DFT results

Compound & Symmetry & System & Theory & Remark & Result & expt. \\
\hline
AgCuHgSnTe$_{4}$ & I-4, tetragonal & at a pressure of 8 GPa & HSE12s & - & theoretical lowest direct bandgap 0.565 eV & - \\
Pt2PdAl & Fmmm & - & MACE-MPA-0 (machine-learned potential) & - & formation energy -0.7 eV/atom & - \\
CaY2SnC & P4/mmm & - & HSE & doubtful: it includes the strain energy of another functional's geometry & formation energy -0.7 eV/atom & - \\
ReSTe & P-6m2 & - & rVV10 & - & volume per atom 22 Å^3/atom & ReSTe (F-43m): volume = 21.11 Å³/atom (296 K, diffraction) \\
ScKF$_{4}$ & P4/mmm, tetragonal & - & DD-PBE0 & - & theoretical lowest direct bandgap 10.86 eV & - \\
ZrTi$_{2}$SnS$_{8}$ & P2/m, monoclinic & - & r2SCAN+D3(BJ) & without LO-TO splitting & highest optical phonon frequency at Γ 381 cm-1 & - \\
WSeCl$_{4}$ & P-1, triclinic & - & HSE06+D3(BJ) & - & formation energy -0.8 eV/atom & - \\
Ti$_{6}$PdSn & Pm-3, cubic & - & HSE & - & volume per atom 17 Å^3/atom & - \\
Rb3KNa4S4 & I4mm & - & r²SCAN & - & CBM effective mass 0.31 mₑ & - \\
CsRbCa$_{2}$Bi$_{2}$ & P4mm, tetragonal & - & r2SCAN+SOC & - & volume per atom 44 Å^3/atom & - \\
Sr$_{3}$MgAg$_{2}$ & P4/mmm, tetragonal & - & SG4 & - & volume per atom 31 Å^3/atom & - \\
AcCuTeO$_{6}$ & P312, trigonal & sheared by +3.6% between the [11-20] and [0001] axes & r²SCAN & - & frequency of the lowest Γ-point optical mode (negative values denote imaginary frequencies) 86.96 cm-1 & - \\
Mg2ZnPb3Se3Te3 & P31m & - & r²SCAN & - & formation energy -0.8 eV/atom & - \\
Mg$_{2}$PtRhCu$_{4}$ & I4/mmm, tetragonal & - & r²SCAN & without LO-TO splitting & highest optical phonon frequency at Γ 333 cm-1 & - \\
Rh2In3 & P-3m1 & - & GGA-PBEsol & - & DOS within ~0.2 eV of E$_{F}$ 0.643 states/eV per atom & - \\
silver tetrachloroaurate & C2/c, monoclinic & biaxially strained by +2% in the (001) plane & DFT-LDA & - & energy relative to the unstrained structure 1.124 meV atom⁻¹; avg. in-plane stress (+ = tension) 0.390 GPa & - \\
titanium orthosilicate & I-4, tetragonal & - & GGA-PBEsol & doubtful & harmonic mean of the directional hole effective masses 1.633 mₑ & - \\
SrCaZn2Te2O10 & C2 & - & r²SCAN & - & maximum zone-centre phonon frequency ω$_{max}$ of the modelled cell 795.7 cm-1 & - \\
NaTlFe$_{2}$S$_{4}$ & C2, monoclinic & - & r²SCAN & doubtful: it relaxed to a cell whose proportions differ from the given one's by over 8% & formation energy -0.7 eV/atom & - \\
NaLiAu$_{2}$F$_{8}$ & C2/m, monoclinic & biaxially strained by +1.2% in the (001) plane & r²SCAN & - & frequency of the lowest Γ-point optical mode (negative values denote imaginary frequencies) -53.96 cm-1 & - \\
AsSeCl & P3m1, trigonal & - & DFT-LDA & - & single-crystal elastic constant C13 16.67 GPa; single-crystal elastic constant C33 38.77 GPa; single-crystal elastic constant C44 14.32 GPa; ν$_{VRH}$ 0.250 & - \\
Ba$_{2}$CaMgZn$_{2}$Se$_{6}$ & C2/m, monoclinic & - & GGA-PBEsol & - & frequency of the lowest Γ-point optical mode (negative values denote imaginary frequencies) 44.50 cm-1; average electronic part of the relative permittivity 6.458; orientationally averaged refractive index in the long-wavelength limit 2.541 & - \\
scandium digermanide & Cmcm, orthorhombic & - & HSE & - & DOS within ~0.2 eV of E$_{F}$ 0.332 states/eV per atom & - \\
In$_{2}$Al$_{2}$PSb$_{3}$ & P3m1, trigonal & - & PET-OMAD-S (machine-learned potential) & without LO-TO splitting & highest optical phonon frequency at Γ 400 cm-1 & - \\
palladium monosilicide & P4/nmm, tetragonal & - & HSE & - & DOS within ~0.2 eV of E$_{F}$ 0.192 states/eV per atom; mean Fermi speed 9.300 10⁵ m/s & - \\
ordered Sn$_{0.4}$Si$_{0.2}$Ge$_{0.4}$ & R3m, rhombohedral & - & PET-OMat-S (machine-learned potential) & - & bulk elastic modulus 49 GPa & - \\
Hf$_{2}$NbCN$_{2}$ & I4mm, tetragonal & - & WC & - & DOS within ~0.2 eV of E$_{F}$ 0.299 states/eV per atom & - \\
CoNiW$_{2}$P$_{4}$ & P-3m1, trigonal & - & rMS-RPBEl & - & volume per atom 13 Å^3/atom & - \\
ZrRhNiCu & Pmmm & - & HSE & without LO-TO splitting & highest optical phonon frequency at Γ 237 cm-1 & - \\
MgBi$_{2}$F$_{8}$ & C2/m, monoclinic & - & r2SCAN+rVV10 & - & harmonic mean of the directional hole effective masses 1.758 mₑ & - \\
CdInPS & R3m, rhombohedral & - & HISS & - & theoretical energy band gap 2.0 eV & - \\
TiNbSi$_{4}$C$_{6}$ & Pmm2, orthorhombic & - & r²SCAN & - & frequency of the lowest Γ-point optical mode (negative values denote imaginary frequencies) 108.0 cm-1 & - \\